Calculated properties

According to rev-vdW-DF2, γ-Ag$_3$SI has a ΔE$_f$ of -0.08 eV/atom.

According to HSE06 hybrid DFT, double perovskite TaYSr$_2$O$_6$ has a volume of 14.0 Å^3/atom. When TaYSr2O6 (P21/c) is measured, the volume is 14.04 Å³/atom (293 K, diffraction).

At the HSE06 hybrid DFT level, MgTiMo2O6 [Imm2] shows a ΔE$_f$ of -2.17 eV/atom.

According to r2SCAN meta-GGA, KSi$_2$As$_3$ [C2/m] has a B$_0$ of 29 GPa.

According to HSE06 hybrid DFT, AuPb$_2$I$_7$ [P$\bar{1}$] has a calculated band gap E$_g$ of 1.41 eV.

According to HSE06 hybrid DFT, H$_3$PO$_4$ [R3] has a calculated band gap E$_g$ of 8.01 eV.

According to r2SCAN meta-GGA, CuMnTi$_2$ [Fm$\bar{3}$m] has a magnetization M of 0.00 μ_B/atom.

At the r2SCAN meta-GGA level, MoFeBa$_2$O$_6$ [I4/mmm] shows a mass density of 6.60 g/cm^3, an energy above the convex hull of competing phases of 11 meV per atom, an atomization energy per atom of 5.71 eV/atom and a D(E$_F$) of 0.19 per eV per atom.

According to r2SCAN meta-GGA, MoTiPb$_2$O$_7$ [Ima2] has a magnetization M of 0.00 μ_B/atom.

At the r2SCAN+U level, MnKBO$_3$ [P2$_1$3] shows a mass density of 2.93 g/cm^3 and an energy above the convex hull of competing phases of 9 meV per atom.

According to HSE06 hybrid DFT, K2AgAuBr6 [P21/c] has a calculated minimum direct band gap of 0.95 eV.

According to HSE06 hybrid DFT, LuOCl [Pmmn] has a calculated minimum direct band gap of 6.65 eV.

At the r2SCAN meta-GGA level, AuCu$_2$LiF$_8$ [P$\bar{1}$] shows a volume of 12.2 Å^3/atom.

At the r2SCAN+rVV10 level, H$_2$TeO$_4$ [Pc] shows a volume of 9.5 Å^3/atom.

According to r2SCAN+U, CrMnI$_5$ [I$\bar{4}$] has a magnetization M of 1.14 μ_B/atom.

According to r2SCAN, on the structure from r2SCAN+rVV10, CaSrNCl [R$\bar{3}$m] has a high-frequency dielectric constant calculated with r2SCAN of 4.34.

According to r2SCAN meta-GGA, BeCu$_2$SiTe$_4$ [P$\bar{4}$2m] has a volume of 25.1 Å^3/atom.

According to r2SCAN meta-GGA, ordered Zr$_{0.5}$Ti$_{0.5}$Al [P4/mmm] has a volume of 17.6 Å^3/atom.

According to r2SCAN+U, Fe$_2$K$_7$F$_{11}$ [Cmmm] has a calculated minimum direct band gap of 3.07 eV.

At the r2SCAN meta-GGA level, Ca$_2$KCsF$_6$ [Fm$\bar{3}$m] (NSP calculation) shows a mass density of 3.40 g/cm^3 and an atomization energy per atom of 4.81 eV/atom.

According to DFT (PBE), CoMnAs [Pnma] has a mass density of 8.13 g/cm^3, an energy above the convex hull of competing phases of -52 meV per atom, an atomization energy per atom of 4.21 eV/atom and a D(E$_F$) of 0.33 per eV per atom.

At the DFT (PBE) level, Sn$_2$IrLi [Fm$\bar{3}$m] shows a volume of 18.0 Å^3/atom.

At the r2SCAN+rVV10 level, VTiO$_4$ [Cm] shows a volume of 11.1 Å^3/atom.

According to r2SCAN+U, CoLiPO$_4$ [Imma] has a ΔE$_f$ of -2.21 eV/atom.

According to r2SCAN+U, Fe$_2$MnLi$_3$O$_6$ [C2/m] has a mass density of 4.30 g/cm^3 and an energy above the convex hull of competing phases of 37 meV per atom.

According to r2SCAN meta-GGA, MnYLa$_2$O$_6$ [P2$_1$/c] has a calculated minimum direct band gap of 1.94 eV.

At the r2SCAN meta-GGA level, W$_2$N$_3$ [R$\bar{3}$m] (NSP calculation) shows a mass density of 11.82 g/cm^3, an atomization energy per atom of 6.17 eV/atom and a D(E$_F$) of 0.33 per eV per atom.

At the DFT (PBE) level, CeV2B6 [Immm] (no spin) shows a ΔE$_f$ of -0.71 eV/atom.

At the PBEsol+DMFT at 300 K with a fixed double counting, paramagnetic level, VO2 [Pbcn] (double counting: fixed, kelvin: 300) shows a calculated paramagnetic-phase band gap from dynamical mean-field theory of 0.0 eV, a DMFT mass renormalization of 2.5, a linear specific-heat coefficient γ (DMFT, per f.u.) of 21.1 mJ/(mol K²), a largest screened local moment along one axis from paramagnetic DMFT of 0.6 μB and a largest equal-time local moment along one axis in DMFT of 1.62 μB. In experiments on VO2 (phase not stated), the band gap is 0.6 eV (approximate value).

At the r2SCAN+rVV10 level, MgCuI$_3$ [C222] shows a ΔE$_f$ of -0.75 eV/atom.

At the r2SCAN meta-GGA level, AlK$_2$H$_5$ [P4/mmm] shows a calculated minimum direct band gap of 3.15 eV.

According to r2SCAN meta-GGA, Ti4CN3 [Pm-3m] has a ΔE$_f$ of -1.73 eV/atom.